Calculated properties

r2SCAN predicts that In2AlN3 in Immm (on the lattice of Sc2AlN3) has a ⟨dNN⟩ of 2.114 angstrom and a mean bond length between the In site and its 6 nearest neighbours of 2.233 angstrom.
PBE predicts that AuSbSe2 in R3m has a calculated electronic band gap of 0.00 eV.
HSE06@PBE predicts that ordered GeS0.25Se0.5Te0.25 in Pm has a calculated electronic band gap of 1.01 eV.
LDA gives NbNiSi in F-43m a near-Fermi-level density of states (DOS, window half-width ≈ 0.2 eV) of 0.904 states/eV per atom and an average Fermi velocity of 3.205 10⁵ m/s.
r2SCAN gives Ba2Ir2N3F3 in Fmm2 (remark: doubtful: it includes the strain energy of another functional's geometry) a formation energy from the elements of -1.45 eV/atom.
PET-OMAD-S (machine-learned potential) gives ordered Sc0.5Al0.5N in P3m1 (remark: without LO-TO splitting) an ω_max(Γ) of 666 cm^-1.
vdW-DF-cx gives LuPtSn2 in P4/mmm (remark: doubtful: it includes the strain energy of another functional's geometry) a formation energy from the elements of -0.60 eV/atom.
PBEsol predicts that RuCoNiSi6 in P3m1 (+2% uniaxial strain along [1-100]) has an a of 3.869 angstrom, a lattice constant c of 9.491 angstrom, a density of 5.310 g/cm3, a ⟨dNN⟩ of 2.316 angstrom, a shortest Co–neighbor distance in the first coordination shell of 2.257 angstrom and a maximum first-shell Co–neighbour separation r_max of 2.367 angstrom.
PBE predicts that Fe4Pd2AlBi in R3m has a near-Fermi-level density of states (DOS, window half-width ≈ 0.2 eV) of 0.629 states/eV per atom, an electron spin polarization in an energy window around EF of -38.51 % and a maximum local spin moment of 2.871 Bohr magnetons.
PBE0@PBE predicts that a sheet of In5GaSe6 (-0.75% biaxial strain in its plane) (remark: doubtful) has an electron affinity (EA) of 3.75 eV.
PBE+D3(BJ) predicts that ordered Mg0.25Zn0.75S0.5Se0.5 in P3m1 has a calculated Eg (direct) of 1.589 eV.
GW (G₀W₀@PBE) predicts that Al3SbAs2 in I-4m2 has a calculated Eg (direct) of 1.981 eV.
r2SCAN gives KNa2AgO2 in I4mm a softest optical mode frequency at q = 0 (negative if unstable) of 88.11 cm^-1.
HSE06 predicts that PbSnTi2O6 in P4/mmm has a calculated electronic band gap of 2.06 eV.
LDA predicts that ZrTi2MoN4 in R3m (+3.6% biaxial strain in the (10-10) plane) has a calculated electronic band gap of 0.00 eV.
PBE predicts that zinc-blende AlP in F-43m (-1.6% biaxial strain in the (001) plane) has a softest optical mode frequency at q = 0 (negative if unstable) of 434.4 cm^-1.
r2SCAN gives InAg3O2 in Pmma a density of 7.168 g/cm3, a ⟨dNN⟩ of 2.123 angstrom, an a of 8.248 angstrom, a unit-cell parameter b of 6.358 angstrom, a lattice constant c of 4.156 angstrom and a mean bond length between the Ag site and its 2 nearest neighbours of 2.095 angstrom.
PET-OMat-S (machine-learned potential) gives ordered IrNi3Ge0.5Si1.5 in Pm a mean atomic volume of 12.1 A^3/atom.
In experiments on MgF2 (P42/mnm) at ambient pressure, the volume is 10.87 Å³/atom (diffraction). PBEsol predicts that PdF2-type MgF2 (at 5 GPa) has a mean atomic volume of 9.6 A^3/atom.
GLLB-SC predicts that ordered Mg0.5Cd0.5S0.5Se0.5 in R3m has a harmonic average of the effective mass of holes over crystal directions of 0.508 m0.
In experiments on unstrained SiO2 (quartz, P3121), the band gap is 9.0 eV (approximate). GW (G₀W₀@PBE) predicts that alpha-quartz SiO2 in P3121 (+2% uniaxial strain along [0001]) has a calculated electronic band gap of 8.81 eV.
PBE predicts that EuNi2GaSi in I4mm has a maximum local spin moment of 6.443 Bohr magnetons.
Measurements on unstrained MgTe (P63mc) find a volume of 33.00 Å³/atom (diffraction). PBE gives MgTe in Fm-3m (+1.5% biaxial strain in the (001) plane) a mean atomic volume of 28.1 A^3/atom.
r2SCAN predicts that Cd5ZnS3Se3 in P3m1 (+0.5% biaxial strain in the (0001) plane) has a mean atomic volume of 26.3 A^3/atom.
PBEsol gives PtAuIn4 in R-3m an a of 4.555 angstrom, a lattice constant c of 22.37 angstrom, a density of 10.55 g/cm3, a ⟨dNN⟩ of 2.758 angstrom, a shortest Pt–neighbor distance in the first coordination shell of 2.732 angstrom and a maximum first-shell Pt–neighbour separation r_max of 2.769 angstrom.
HSE03 gives ordered Sc0.25In0.25Al0.5N in P3m1 a calculated electronic band gap of 2.49 eV.
PBE predicts that LaNi3Si2 in Imma has a calculated band gap on the k-point mesh, which may exceed the true gap (0 if below 0.1 eV) of 0.00 eV.
PET-OMat-S (machine-learned potential) gives Au3Al2GaSe6 in Cm a mean atomic volume of 26.6 A^3/atom.
PBEsol gives CdZn2O3 in I-4m2 (+0.75% biaxial strain in the (001) plane) an out-of-plane strain normal to (001) of -1.140 %.
As measured, HfO2 (tetragonal, P42/nmc) at ambient pressure has a density of 10 g/cm³. r2SCAN predicts that HfO2 in Pbcn (at 6 GPa) has an a of 4.905 angstrom, a unit-cell parameter b of 5.625 angstrom, a lattice constant c of 5.149 angstrom, a density of 9.841 g/cm3, a ⟨dNN⟩ of 2.018 angstrom and a mean bond length between the Hf site and its 6 nearest neighbours of 2.080 angstrom.
PBE predicts that TiVSi4 in Amm2 (+1.2% biaxial strain in the (010) plane) has a calculated electronic band gap of 0.00 eV.
In the lab, Si (phase not stated) at ambient pressure shows an electron mass of 0.19 m_e (smallest effective mass). SCC-DFTB (tight binding) gives type-VIII clathrate Si (at 1.5 GPa) an effective mass of electrons of 0.67 m0.